DFT results

Compound	Space group	Case	Theory	Remark	Result	observed
SnSb2Se2Te2	-	2D slab, uniaxially strained by +1.6% along a shortest lattice vector	HSE06@PBE	doubtful	ionisation energy 4.84 eV	-
zinc-blende ZnO	-	-0.5% isotropic strain within the (111) plane	PBE	-	mean atomic volume 12.2 Å³ per atom	unstrained ZnO (P63mc): volume = 11.80 Å³/atom (diffraction)
dirhodium trisulfide (Rh2S3)	#167	1.5 GPa	vdW-DF	-	mean atomic volume 17.4 Å³ per atom	Rh2S3 (Pbcn) at ambient pressure: volume = 15.54 Å³/atom (diffraction)
Ga3Al2PSb4	Imm2	-	PET-OMAD-S (machine-learned potential)	-	formation energy -0.16 eV per atom	-
cinnabar mercury(II) telluride	-	-	PBE	without LO-TO splitting	highest phonon wavenumber at q = 0 (without LO–TO splitting) 168 cm⁻¹	HgTe (zinc blende, F-43m): highest zone-centre phonon = 116 cm⁻¹ (film, 1.5 K, resonant Raman scattering)
WMo3Se2Te6	#156	-	PBEsol	-	computed minimum vertical band gap 0.698 eV	-
MgCdCo4O6	#8	-	PBE	not the ground state	formation energy -1.03 eV per atom	-
CoNiGeSi	#99	+1.5% isotropic strain within the (100) plane	LDA	-	density of electronic states g(E) within roughly 0.2 eV on either side of the Fermi level 0.493 states/eV per atom; mean Fermi speed 3.370 10⁵ m/s; strain energy 2.041 meV per atom; avg. in-plane stress (+ = tension) 1.900 GPa	-
InGaAl2Se6	#146	uniaxially strained by +2% along [11-20]	WC	-	mean atomic volume 22.5 Å³ per atom	-
Ru2GeSi	#4	uniaxially strained by -1.5% along [010]	PBE	-	lattice parameter along the a axis 4.835 angstrom; length of lattice vector b 4.744 angstrom; lattice constant c 4.851 angstrom; density ρ 9.040 g/cm3; average nearest-neighbor distance 2.423 angstrom; min. Ru–1NN distance 2.408 angstrom	-
Cs3BrI2	#123	-	PBEsol	-	formation energy -1.76 eV per atom	-
AlBN2	P-4m2	-1.2% biaxial strain in the (001) plane	PET-OMat-S+D3(BJ) (machine-learned potential)	-	mean atomic volume 7.9 Å³ per atom	-
RuNi2Cu	#160	-	r²SCAN+rVV10	-	computed electronic band gap 0.00 eV	-
Na2Li4MnO5	#107	-	PBE+U	-	maximum atom-resolved spin moment 3.110 Bohr magnetons	-
In3AlSb4	#6	-	PET-OMat-S+D3(BJ) (machine-learned potential)	-	mean atomic volume 33.5 Å³ per atom	-
B2 NiMn	-	+1% isotropic strain within the (001) plane	PBE	-	net magnetic moment μ 2.21 Bohr magnetons per atom	-